Crystal; Space group; System; Theory; Volume [Å³/atom]; observed
PbSnMgTe₃; C2/m; ordered, space group C2, 57% unlike pairs; GGA-PBEsol; 30.2; -
BiAsS; Pnma; -; PET-OMAD-S (machine-learned potential); 23.6; -
Ti₅Au; P4/mmm; -; HSE; 17.1; -
layered perovskite Sr2RuO4; I4/mmm; -; CHGNet 0.3.0 (machine-learned potential); 14.1; volume = 13.60 Å³/atom (diffraction)
NaBa₂O₆At; Fm3̄m; uniaxial [001] strain of -2.4%; PET-MAD-S 1.6 (machine-learned potential); 15.1; -
Hf4SnS9Se; P3m1; at 2 GPa; rev-vdW-DF2; 21.3; -
YCuS₂; R3̄m; -; r²SCAN; 25.4; YCuS2 (Pnma): volume = 21.06 Å³/atom (diffraction)
MnPd₈; I4/mmm; -; HSE; 15.0; -
InCoF6; R-3; -; r²SCAN; 12.9; -
NiCu; P3m1; -; PET-OMat-S (machine-learned potential); 11.2; -
La₃Ru₂Ge₃; C2/m; +2% (010) biaxial strain; GGA-PBEsol; 23.1; -
Mn2Al; I4/mmm; +1% biaxial strain in the (110) plane; MACE-MPA-0 (machine-learned potential); 11.8; -